DFT results

Task: estimate the PET-OMAD-S (machine-learned potential) result for monoclinic ordered Ge1.5Si1.5N4 (space group Cc) ((100) in-plane biaxial strain of -1.5%).
Answer: volume 11.2 Å³ per atom

Task: estimate the MACE-MPA-0 (machine-learned potential) result for orthorhombic ordered In0.5Ga0.5Se (space group I222) (-0.5% strain applied along the [010] axis).
Answer: volume 26.7 Å³ per atom

Q: What does PET-OMAD-S (machine-learned potential) give for Y3In3AlGaN8 (space group Cm) (-1.2% uniaxial strain along [001])?
A: The volume is 12.2 Å³ per atom.

Measurements on unstrained HfO2 (P21/c) find a volume of 11.53 Å³/atom (diffraction).
Q: What does GGA-PBE give for HfO2 (space group P42/nmc) (+3% uniaxial strain along [100])?
A: The volume is 11.5 Å³ per atom.

Q: What does LAK give for Hf3Ti2N5 (space group I4/mmm)?
A: The volume is 11.1 Å³ per atom.

Q: What does GGA-PBE give for hexagonal Li9Sn4 (space group P63/mmc) ((0001) in-plane biaxial strain of +1.6%)?
A: The volume is 19.8 Å³ per atom.

Q: What does r²SCAN give for trigonal ordered Si0.5Ge0.25Sn0.25 (space group P3m1) (at a pressure of 4 GPa)?
A: The volume is 23.0 Å³ per atom.

Task: estimate the GGA-PBEsol result for InAlPAs (space group P3m1) (-1% biaxial strain in the (0001) plane).
Answer: volume 23.8 Å³ per atom

Measurements on AgTi (P4/mmm) find a volume of 17.17 Å³/atom (diffraction).
Q: What does GGA-PBEsol give for B11 AgTi?
A: The volume is 16.4 Å³ per atom.

Measurements on HgO (Imm2) find a volume of 16.13 Å³/atom (diffraction).
Q: What does GGA-PBE give for zinc-blende HgO?
A: The volume is 18.8 Å³ per atom.

In experiments on unstrained Co2O4Si (Pnma), the volume is 10.51 Å³/atom (2 K, diffraction).
Q: What does GGA-PBE give for spinel Co2O4Si (-2% strain applied along the [001] axis)?
A: The volume is 9.6 Å³ per atom.

Q: What does PBE+D3(BJ) give for BiSbSe3 (space group R3m)?
A: The volume is 27.2 Å³ per atom.

Q: What does r²SCAN give for In2ScAlO4 (space group P-3m1)?
A: The volume is 13.0 Å³ per atom.

Task: estimate the GGA-PBE result for monoclinic ordered ZnS0.25Se0.375Te0.375 (space group Pm) ((001) in-plane biaxial strain of -1.5%).
Answer: volume 24.3 Å³ per atom

Q: What does GGA-PBEsol give for orthorhombic C5Si4Ta (space group Imm2)?
A: The volume is 11.0 Å³ per atom.

Experiment gives TiPt (Pm-3m) a volume of 16.26 Å³/atom (diffraction).
Q: What does r²SCAN give for B2 TiPt (space group Pm-3m)?
A: The volume is 15.8 Å³ per atom.